Compound & Symmetry & experiment & Theory & Atomic volume [Å³/atom] \\
\hline
AgCrZrS4 & P21/m & - & r2SCAN & 20.2 \\
La6Au2ON & P21/c, no. 14 & - & r2SCAN+rVV10 & 25.2 \\
CaCo2B2 & I4/mmm, no. 139 & - & r2SCAN & 12.4 \\
La4GeBi & P21/m, no. 11 & - & r2SCAN & 32.2 \\
Na3Sr2US6 & C2/m, no. 12 & - & r2SCAN+rVV10 & 24.3 \\
YPd2In2 & P4/nmm, no. 129 & - & r2SCAN & 21.4 \\
IrInSn & F-43m, no. 216 & - & r2SCAN & 21.3 \\
SrCaAu6 & Pm-3, no. 200 & - & r2SCAN & 21.3 \\
InTi3S6 & R-3, no. 148 & - & r2SCAN & 23.2 \\
Ni3CrTe4 & P-43m, no. 215 & - & r2SCAN & 22.7 \\
Y2AuZn3 & Fmmm, no. 69 & - & r2SCAN & 20.2 \\
BaFeRuO6 & P312, no. 149 & - & r2SCAN+U & 14.6 \\
CuMn2Se2S2 & F-43m, no. 216 & - & r2SCAN & 18.8 \\
Nb3WMo6 & P21/m, no. 11 & - & r2SCAN & 16.3 \\
CsCeP2S6 & P21/c, no. 14 & volume 26.08 Å³/atom (298 K, diffraction) & r2SCAN+rVV10 & 25.9 \\
UP2S7 & Fddd, no. 70 & volume 25.51 Å³/atom (296 K, diffraction) & r2SCAN+rVV10 & 25.7 \\